We ran HSE06 on neutral interstitial hydrogen in La2Rh3Zn (R-3m) (24-site supercell, all Δμ = 0 relative to the elemental phases) (remark: doubtful: it includes the strain energy of another functional's geometry) and found that its defect formation enthalpy ΔH_f is -0.3 eV. When an arsenic-on-tellurium substitution (next to 1 Ti and 2 Zr) in a sheet of Zr3TiTe8 (1 out of 24) is calculated with PBEsol, the work function is 4.9 eV. Experiment gives GaP (F-43m) a volume of 20.24 Å³/atom (diffraction). We ran PBEsol on GaP (P42/mnm) and found that its average volume per atom is 21 A^3/atom. We ran PBEsol on NaHfZr2O6 (Cm) and found that its density of electronic states g(E) within roughly 0.4 eV on either side of the Fermi level is 0.312 states/eV per atom. When a phosphorus-on-selenium substitution (next to 2 Pb and 3 Sn) in PbSnSSe (Cm) (1 out of 6) is calculated with r²SCAN+rVV10, the calculated largest E_g near the Fermi energy is 0.594 eV and the calculated energy gap between occupied and unoccupied states is 0.000 eV. When a manganese-on-cobalt substitution in CoCu2Al2 (I4mm) (1 out of 5) is calculated with r2SCAN, the energy of substitution is 0.1 eV. We ran HSE06 on Zn substituting for In in TlSe-type InGaTe2 (I4/mcm) (25% Zn) and found that its calculated energy gap between occupied and unoccupied states is 0.000 eV. We ran N12 on Cd substituting for Ga in BaSbGaS4 (P21/m) (1 in 4) (remark: doubtful: it includes the strain energy of another functional's geometry) and found that its energy of substitution is 2.3 eV.